Simulation summary

compound; symmetry; case; theory; electron effective mass [m_e]; experimental value
Zn2GeP2I2; C2, no. 5; -; DFT-PBE; 0.33; -
La2YLuO6; P3m1, no. 156; uniaxially strained by +1.5% along [11-20]; revPBE; 1.77; -
Y2ScInN4; P2/m, no. 10; (001) in-plane biaxial strain of -2.4%, no out-of-plane cell relaxation; DFT-PBE; 0.26; -
Bi3AsSeTe5; Cm; -; mBJ; 0.17; -
CaHfO2S; P4/mmm, no. 123; -; DFT-PBEsol; 0.42; -
SrMgOS; R3m, no. 160; -; revTPSS; 0.31; -
ordered AlP0.5As0.5; R3m, no. 160; -; RPBE; 0.35; -
10H-zinc monosulfide; P63mc, no. 186; (0001) in-plane biaxial strain of +1.5%, no out-of-plane cell relaxation; DFT-PBEsol; 0.16; unstrained ZnS (F-43m): electron mass = 0.2 m_e (infrared cyclotron resonance in pulsed fields)